Computed values

| compound | space group | case | method | result | expt. |
|---|---|---|---|---|---|
| MoAl5 | P-1, No. 2 | neutral V_Al (next to 10 Al and 2 Mo), 36 atoms per supercell | r2SCAN meta-GGA | density of states within about 0.4 eV of the Fermi level 0.198 states/eV per atom | - |
| HfZr2N3 | I4/mmm, No. 139 | - | DFT (PBE) | lowest optical phonon at the zone centre (negative if imaginary) 141.0 cm⁻¹ | - |
| SnSiO4 | P2_1, No. 4 | neutral O_i, 24 atoms per supercell | HSE06@PBE | computed widest gap near the Fermi level 3.353 eV; computed gap between filled and empty levels 3.353 eV | - |
| Nb3Ir | Pm-3n, No. 223 | Pd_Ir, substitution level 1/8 | r2SCAN meta-GGA | substitution energy 1.29 eV | - |
| Pb2SSe | Pmn21 | - | DFT (PBEsol) | lattice constant a 4.237 Å; lattice constant b 12.01 Å; lattice constant c 4.241 Å; density 8.082 g/cm³; mean distance to the nearest neighbour 2.947 Å; shortest distance between two atoms 2.917 Å | - |
| Sr4Ca4Sn3Ge | Pm | - | DFT (PBEsol) | formation energy -0.69 eV per atom | - |
| Ni2SbTe2 | P63/mmc | - | DFT (PBE) | lattice constant a 3.938 Å; lattice constant c 16.03 Å; density 7.626 g/cm³; mean distance to the nearest neighbour 2.589 Å; shortest distance between two atoms 2.578 Å | a = 3.903, c = 15.634 Å (diffraction) |
| ZrSiC2 | R3m, No. 160 | - | DFT (PBE) | formation energy 0.00 eV per atom | - |
| TaWMo(010) surface | Cmmm, No. 65 | 6.8 Å slab | DFT (PBE) | surface energy 3.10 J/m² | - |
| 1T-HfS2 | P-3m1 | - | SevenNet-0+D3(BJ) (machine-learned potential) | volume 21.4 Å³ per atom | - |
| beta-TeO2 | Pbca | sheet, 2 layers | revPBE+D3(BJ) | electron affinity 3.40 eV | - |
| TiSnSe4 | C2/m, No. 12 | - | PBE+D3(BJ) | density of states within about 0.2 eV of the Fermi level 0.338 states/eV per atom | - |